1. Na₃AlP₂ in C2/c, monoclinic: optB86b-vdW calculated largest energy gap near the Fermi level 1.466 eV, calculated gap between the highest occupied and lowest unoccupied levels 1.466 eV
2. GeSi3O8 in C2, Ga substituting for Si (site 1 of 2), 1 in 12: r2SCAN+D3(BJ) calculated largest energy gap near the Fermi level 5.237 eV, calculated gap between the highest occupied and lowest unoccupied levels 0.000 eV
3. half-Heusler TiCoAs, neutral point defect Vac_Ti, 24-atom cell: mBJ (remark: doubtful) calculated largest energy gap near the Fermi level 0.636 eV
4. MgCdTe₂ in P3m1, trigonal, neutral point defect Vac_Cd, 36-atom cell: LDA calculated largest energy gap near the Fermi level 1.314 eV, calculated gap between the highest occupied and lowest unoccupied levels 0.000 eV
5. In₂AlSb₃ in P3m1, trigonal, neutral point defect In_Al, 24-atom cell: HSE06@PBE calculated largest energy gap near the Fermi level 1.028 eV, calculated gap between the highest occupied and lowest unoccupied levels 1.028 eV
6. cristobalite-type BPO₄ in I4̄, tetragonal: optB88-vdW calculated largest energy gap near the Fermi level 7.897 eV, calculated gap between the highest occupied and lowest unoccupied levels 7.897 eV
7. SnGe₃SSe₃ in Pm, monoclinic, neutral point defect Vac_Se (site 3 of 3), 32-atom cell: PBE0 calculated largest energy gap near the Fermi level 1.444 eV, calculated gap between the highest occupied and lowest unoccupied levels 1.444 eV
8. Ba₂ZrTiO₆ in Fm3̄m, cubic, neutral point defect Vac_Ba, 40-atom cell: PBE (remark: doubtful: the moment doesn't fit the electron count, so bands are partly filled on this k-mesh) calculated largest energy gap near the Fermi level 2.516 eV, calculated gap between the highest occupied and lowest unoccupied levels 0.000 eV [observed: undoped Ba2ZrTiO6 (alloy, Pm-3m): band gap = 3.3 eV (diffuse reflectance)]
9. SnMgO2 in P21/m: revPBE+D3(BJ) calculated largest energy gap near the Fermi level 1.795 eV, calculated gap between the highest occupied and lowest unoccupied levels 1.795 eV
10. spinel CdIn₂O₄ in Fd3̄m, cubic: HSE06@PBE calculated largest energy gap near the Fermi level 2.307 eV, calculated gap between the highest occupied and lowest unoccupied levels 2.307 eV
11. Sc2AlN3 in P2/m, neutral H interstitial, 24-atom cell: mBJ calculated largest energy gap near the Fermi level 1.431 eV, calculated gap between the highest occupied and lowest unoccupied levels 0.000 eV
12. monoclinic Na₂CO₃, point defect B_C, 12.5% B: HSEsol calculated largest energy gap near the Fermi level 4.426 eV, calculated gap between the highest occupied and lowest unoccupied levels 1.442 eV, total magnetization of the cell 1 Bohr magnetons, highest spin magnetic moment among all atomic sites 0.277 Bohr magnetons
13. Ba₂AlTaO₆ in Fm3̄m, cubic, neutral point defect Vac_Ta, 40-atom cell: HSE06+D3(BJ)-ATM calculated largest energy gap near the Fermi level 4.452 eV, calculated gap between the highest occupied and lowest unoccupied levels 0.000 eV, total magnetization of the cell 5 Bohr magnetons, highest spin magnetic moment among all atomic sites 0.536 Bohr magnetons
14. LaBiO₂I₂, sheet: PBEsol calculated largest energy gap near the Fermi level 1.463 eV, calculated gap between the highest occupied and lowest unoccupied levels 1.463 eV
15. MgZn₅O₆ in P3m1, trigonal, neutral point defect Mg_Zn (site 5 of 5), 36-atom cell: RPBE calculated largest energy gap near the Fermi level 1.411 eV, calculated gap between the highest occupied and lowest unoccupied levels 1.411 eV
16. TiO₂ in Imma, orthorhombic, point defect Sb_Ti, under +3% of biaxial strain in the (100) plane, 1 in 10: r2SCAN calculated largest energy gap near the Fermi level 2.911 eV, calculated gap between the highest occupied and lowest unoccupied levels 0.000 eV [observed: undoped TiO2 (tetragonal): band gap = 3.1 eV]
17. HfSnS4 in I-4: HSE06@PBE calculated largest energy gap near the Fermi level 2.572 eV, calculated gap between the highest occupied and lowest unoccupied levels 2.572 eV
18. InGaAlP₃ in P3m1, trigonal: PBE calculated largest energy gap near the Fermi level 1.244 eV, calculated gap between the highest occupied and lowest unoccupied levels 1.244 eV
19. Mg6S4SeTe in P3m1: HSE06 calculated largest energy gap near the Fermi level 2.118 eV, calculated gap between the highest occupied and lowest unoccupied levels 2.118 eV
20. SiGe₃O₈ in Immm, orthorhombic, point defect B_Ge (site 1 of 2), 16.7% B: HSE06 calculated largest energy gap near the Fermi level 3.543 eV, calculated gap between the highest occupied and lowest unoccupied levels 0.286 eV, total magnetization of the cell 0.999 Bohr magnetons, highest spin magnetic moment among all atomic sites 0.366 Bohr magnetons
21. MgCdSe₂ in P3m1, trigonal: PBE+D3(BJ) calculated largest energy gap near the Fermi level 1.509 eV, calculated gap between the highest occupied and lowest unoccupied levels 1.509 eV
22. Sn2SiGeO8 in Immm, neutral Ge-on-Sn antisite, 24-atom cell: LAK calculated largest energy gap near the Fermi level 2.233 eV, calculated gap between the highest occupied and lowest unoccupied levels 2.233 eV
23. MgZnW₂O₈ in P2, monoclinic, point defect Cl_O (site 4 of 4), 1 in 16: PBEsol0 (remark: doubtful) calculated largest energy gap near the Fermi level 2.608 eV
24. Ga₄Al₄P₅As₃ in P1, triclinic: r2SCAN+D3(BJ) calculated largest energy gap near the Fermi level 1.735 eV, calculated gap between the highest occupied and lowest unoccupied levels 1.735 eV
25. Ge₃Si₅ in R3m, rhombohedral: HSEsol calculated largest energy gap near the Fermi level 0.872 eV, calculated gap between the highest occupied and lowest unoccupied levels 0.872 eV
26. Al2PAs in R3m: PBE+D3 calculated largest energy gap near the Fermi level 1.452 eV, calculated gap between the highest occupied and lowest unoccupied levels 1.452 eV
27. ZrSnS₃Se in P3m1, trigonal: LDA calculated largest energy gap near the Fermi level 0.346 eV, calculated gap between the highest occupied and lowest unoccupied levels 0.346 eV
28. Ge2Si in P3m1: HSE06 calculated largest energy gap near the Fermi level 1.095 eV, calculated gap between the highest occupied and lowest unoccupied levels 1.095 eV
29. BiSb₃Se₄Te₂, neutral point defect Vac_Sb (site 3 of 3) in a sheet, 20-atom cell: HSE06 (remark: doubtful: the moment doesn't fit the electron count, so bands are partly filled on this k-mesh) calculated largest energy gap near the Fermi level 0.660 eV, calculated gap between the highest occupied and lowest unoccupied levels 0.000 eV, total magnetization of the cell 1.498 Bohr magnetons, highest spin magnetic moment among all atomic sites 0.133 Bohr magnetons
30. SnSSe in P2₁/m, monoclinic, neutral point defect Vac_Se, 24-atom cell: HSE06@PBE calculated largest energy gap near the Fermi level 0.977 eV, calculated gap between the highest occupied and lowest unoccupied levels 0.977 eV [observed: SnSSe (alloy, P-3m1): band gap = 1.59 eV (nanostructure, diffuse reflectance)]
31. ScInN₂ in C2/m, monoclinic, point defect C_N (next to 2 In and 4 Sc), 1 in 16: HSE06 (remark: doubtful: the moment doesn't fit the electron count, so bands are partly filled on this k-mesh) calculated largest energy gap near the Fermi level 1.739 eV, calculated gap between the highest occupied and lowest unoccupied levels 0.000 eV, total magnetization of the cell 0.500 Bohr magnetons, highest spin magnetic moment among all atomic sites 0.245 Bohr magnetons
32. Al6PAs5 in P3m1: PBE+D3(BJ) calculated largest energy gap near the Fermi level 1.392 eV, calculated gap between the highest occupied and lowest unoccupied levels 1.392 eV